SCAN run on ordered ZnSe0.5Te0.5 in P3m1, (11-20)-oriented surface, d_slab = 10.3 Å finished: electron affinity = 3.50 eV
DFT-LDA run on wurtzite SiC finished: volume = 10.1 Å³ per atom [measured: volume 10.34 Å³/atom (diffraction)]
MACE-MPA-0 (machine-learned potential) run on GeSi4C in P3m1, neutral Ge vacancy, 24-atom cell, chemical potentials of the pure elements finished: formation energy = 2.91 eV
GGA-PBE run on CdZnMg8O10 in R-3m (remark: doubtful: the cell and its end members may not have kept one structure) finished: energy of mixing from Mg4ZnO5 and Mg4CdO5 in the R-3m structure = 1.532 meV/atom
GGA-PBE run on HfO2, (100) slab, approximately 7 Å thick, with Se on the outermost O sites finished: calculated band gap = 0.00 eV
PBEsol+D3 run on orthorhombic antiperovskite Ca3NAs, (001)-oriented surface, d_slab = 10.0 Å finished: ionization potential = 1.25 eV
MS2 run on Co2Zr in Fd-3m, Hf-on-Zr substitution, 25% Hf doping finished: density of states within about 0.4 eV of the Fermi level = 1.197 states/eV per atom
PBE+D3(BJ) run on CdI2-type HfSe2, two-dimensional crystal, 1 ML finished: ionization potential = 5.47 eV
DFT-LDA run on GaN in P63mc, neutral Li interstitial, under +4.5% of biaxial strain in the (0001) plane, 36-atom cell, N-rich (remark: doubtful: it includes the strain energy of another functional's geometry) finished: formation energy = 0.97 eV
GGA-PBE run on AlInSc2N4 in C2/m, (010)-oriented surface, d_slab = 6.4 Å finished: surface energy = 1.96 J/m²
r2SCAN meta-GGA run on hexagonal ReB2 in P63/mmc, Mo-on-Re substitution, 25% Mo doping finished: lattice constant a = 2.905 Å, lattice constant c = 7.557 Å, mean distance from the doped site to its 8 nearest neighbours = 2.307 Å, change in volume per atom = 0.985 %
GGA-PBEsol run on ZrSc2As2Se2 in Pmmm, neutral As vacancy (6-fold site), supercell size: 28 atoms finished: density of states within about 0.4 eV of the Fermi level = 0.465 states/eV per atom
GGA-PBEsol run on InGa3Al2N6 in P-4m2 finished: lattice constant a = 3.206 Å, lattice constant c = 13.63 Å
GGA-PBEsol run on ZrCo2Si2 in I4/mmm, (100)-oriented surface, d_slab = 5.6 Å finished: work function = 4.57 eV
PBE+D4 run on AuAg3Mg4 in Im-3m finished: volume = 18.0 Å³ per atom
GGA-PBE run on MgZnCd6S3Se5 in Cm finished: mean distance from Mg to its 4 nearest neighbours = 2.580 Å, mean distance from Zn to its 4 nearest neighbours = 2.494 Å
DFT-LDA run on Hg2PBr in R3m (remark: doubtful: it includes the strain energy of another functional's geometry) finished: formation energy = -0.16 eV per atom
HSE06@PBE run on PdPtF8 in C2 finished: calculated band gap = 2.27 eV
DFT-LDA run on AgI in Fm-3m, S substituting for I, 12.5% S finished: calculated widest gap near the Fermi level = 0.245 eV, calculated gap between filled and empty levels = 0.000 eV [measured: undoped AgI (phase not stated): band gap 2.7 eV (298 K)]
rev-vdW-DF2 run on NbP in I41md, (110) surface, 5.9 Å film (remark: doubtful: it includes the strain energy of another functional's geometry) finished: surface energy = 2.44 J/m²
GGA-PBE run on β-Cu2P2O7 in C2/m, (110)-oriented surface, d_slab = 10.4 Å (remark: doubtful) finished: density of states within about 0.2 eV of the Fermi level = 0.545 states/eV per atom
PBE+D3(BJ)+SOC run on GaSBr in Pmmn, sheet, 2 layers finished: ionization potential = 6.39 eV
GGA-PBE run on hexagonal ZnTe in P63mc, (10-10)-oriented surface, d_slab = 11.3 Å finished: electron affinity = 3.65 eV [measured: ZnTe (F-43m): electron affinity 3.53 eV]
PBE0@PBE run on Ge2N2O in Cmc21, (010) surface, 8.7 Å film finished: ionization potential = 7.83 eV